DFT results

Calculations on Mg$_{2}$ScO$_{2}$(BO$_{3}$) [P2/m] with GGA-PBE yield a formation energy of -2.88 eV per atom.

In the lab, CaHCl (P4/nmm) shows a formation enthalpy of -504.2 kJ/mol, or -1.742 eV per atom (at 298 K). Calculations on PbFCl-type CaHCl [P4/nmm] with r²SCAN+rVV10 yield a formation energy of -1.81 eV per atom.

Calculations on CaCdSiS4 [I-4] with r2SCAN meta-GGA yield a formation energy of -1.21 eV per atom.

Calculations on LaTiSbO$_{6}$ [P312] with GGA-PBE yield a formation energy of -2.58 eV per atom.

With GGA-PBE, we obtain for double perovskite Ba$_{2}$YbTaO$_{6}$ a formation energy of -3.01 eV per atom.

Calculations on La$_{2}$Y$_{3}$P$_{4}$ [R-3m] with r2SCAN meta-GGA yield a formation energy of -1.62 eV per atom.

With GGA-PBE, we obtain for Cs2RuO2Cl4 [I4/mmm] a formation energy of -1.31 eV per atom.

Calculations on GdYH$_{4}$ [P4/mmm] with r2SCAN meta-GGA yield a formation energy of -0.77 eV per atom.

With r2SCAN meta-GGA, we obtain for Zr$_{3}$S$_{4}$ [Cmmm] a formation energy of -1.81 eV per atom.

Calculations on Hf$_{6}$P$_{2}$N [C2/m] with r2SCAN meta-GGA yield a formation energy of -1.18 eV per atom.

Calculations on β-HfNBr with r2SCAN meta-GGA yield a formation energy of -1.91 eV per atom.

Calculations on Tl2Ca2O5 [Cmc21] with r2SCAN meta-GGA yield a formation energy of -1.89 eV per atom.

With r2SCAN meta-GGA, we obtain for Os$_{2}$FeSn [Fm-3m] a formation energy of 0.30 eV per atom.

With r2SCAN meta-GGA, we obtain for CsInH$_{2}$ [Cmcm] a formation energy of -0.26 eV per atom.

Calculations on FeBe3 [I4/mmm] with r2SCAN meta-GGA yield a formation energy of -0.06 eV per atom.

With r2SCAN meta-GGA, we obtain for LiMnZnSb$_{2}$ [I2$_{1}$2$_{1}$2$_{1}$] a formation energy of -0.23 eV per atom.

With r2SCAN meta-GGA, we obtain for CsFeSiO$_{4}$ [F-43m] a formation energy of -2.36 eV per atom.

With r²SCAN+rVV10, we obtain for ordered YSb$_{0.5}$As$_{0.5}$ [P6$_{3}$/mmc] a formation energy of -1.57 eV per atom.

Calculations on Hf$_{2}$O [P-3m1] with HSE06 hybrid DFT yield a formation energy of -1.76 eV per atom.

In the lab, BiSCl (Pnma) shows a formation enthalpy of -208 kJ/mol (give or take 0.023, at 298 K, from decomposition pressures). Calculations on demicheleite-(Cl) (BiSCl) with HSEsol yield a formation energy of -0.70 eV per atom.

With r2SCAN meta-GGA, we obtain for Li$_{2}$Ni$_{3}$H$_{4}$ [I4/mmm] a formation energy of -0.13 eV per atom.

With GGA-PBE, we obtain for Ti8Sn [Cmcm] a formation energy of -0.12 eV per atom.

Calculations on Ca2CrRuO6 [P21/m] with r2SCAN meta-GGA yield a formation energy of -2.41 eV per atom.

With r2SCAN meta-GGA, we obtain for Rb3ScAs2O6 [P-3m1] a formation energy of -2.14 eV per atom.

With GGA-PBE, we obtain for KZn4Sb3O12 [R3] a formation energy of -1.46 eV per atom.

Experimentally, Bi2Te3 (R-3m) has a formation enthalpy of -78.24 kJ/mol (298 K). Calculations on Bi$_{2}$Te$_{3}$ [P-3m1] with r²SCAN+rVV10 yield a formation energy of -0.26 eV per atom.

Calculations on ThMn$_{3}$CoB [P6/mmm] with r2SCAN meta-GGA yield a formation energy of -0.16 eV per atom.

In experiments on BaO (Fm-3m), the formation enthalpy is -553.5 kJ/mol. Calculations on BaO [Cmcm] with r2SCAN meta-GGA yield a formation energy of -2.73 eV per atom.

Calculations on TaCoGe [F-43m] with GGA-PBE yield a formation energy of -0.49 eV per atom.

Calculations on K4Ra2SnAs4 [Cc] with r2SCAN meta-GGA yield a formation energy of -0.81 eV per atom.

Calculations on Pt$_{3}$Bi [Pm-3m] with r2SCAN meta-GGA yield a formation energy of 0.05 eV per atom.

Calculations on LiAg$_{3}$HfS$_{4}$ [P-43m] with HSE06 hybrid DFT yield a formation energy of -0.85 eV per atom.